Compound  Space group  Functional  V/N [Å^3/atom]  lab value
CdCrSnS4  Imma, no. 74  r2SCAN  21.6  -
CsHgBr3  C2/c, no. 15  r2SCAN+rVV10  36.0  CsHgBr3 (P32): volume = 37.04 Å³/atom (296 K, diffraction)
Ba3AlSi2  P2_1/c, no. 14  r2SCAN  35.8  -
Tl2Mn2InS6  C2/m, no. 12  r2SCAN  23.1  -
Pb2CrTaO6  Fm-3m  r2SCAN+U  12.5  -
TlLa2IO8  C2/m  r2SCAN  15.2  -
ScMgCu2  P4/mmm, no. 123  r2SCAN  16.2  -
BaGa2SnS6  C2/c, no. 15  r2SCAN+rVV10  23.7  -